Ge3Si11 in Imm2; SevenNet-0 (machine-learned potential); volume per atom: 21.0 Å^3/atom
AlCl3 in C2/m, -2.25% biaxial strain in the (001) plane, other dimensions held; PBE+D3(BJ) (remark: without LO-TO splitting); maximum zone-center phonon frequency (no LO-TO splitting): 457 cm-1
Ru5Si3 in Pbam; DFT (LDA); N(E) within ~0.4 eV of EF: 0.711 states/eV per atom
Pb2Sn2S3Se in Pm, +4.5% shear strain between [010] and [100]; DFT-PBEsol; elastic strain energy: 5.082 meV/atom; shear component of the stress tensor: 1.371 GPa
Y4As2Te3 in P-43m; PET-MAD-S 1.6 (machine-learned potential); volume per atom: 37.6 Å^3/atom
WMo3N4 in P2/m; DFT (LDA); N(E) within ~0.2 eV of EF: 0.459 states/eV per atom
4H-SiC in P6_3mc, -0.8% biaxial strain in the (11-20) plane; GFN1-xTB (tight binding); volume per atom: 11.2 Å^3/atom; vs observed: unstrained SiC (R3m): volume 10.36 Å³/atom (diffraction)
Mg3Cd2Zn3S8 in Cmm2, on the lattice of Mg3Cd2Zn3Se8; DFT (r2SCAN); avg. NN distance rNN: 2.520 Å; average nearest-neighbor distance at the 4-coordinate S site: 2.549 Å
TiSi2O6 in C2, -1.5% biaxial strain in the (001) plane; r2SCAN+D3(BJ); volume per atom: 13.4 Å^3/atom
L11 PdPt in R-3m, +1.5% shear strain between [11-20] and [0001]; vdW-DF-C09; calculated bandgap: 0.00 eV
Sc2InGaN4 in Pmm2; PET-OMAD-S (machine-learned potential); volume per atom: 11.1 Å^3/atom
Ge5SiN8 in R-3m, -2.4% uniaxial strain along [1-100]; DFT (r2SCAN); elastic strain energy: 8.964 meV/atom; axial stress under uniaxial loading (tensile positive): -12.10 GPa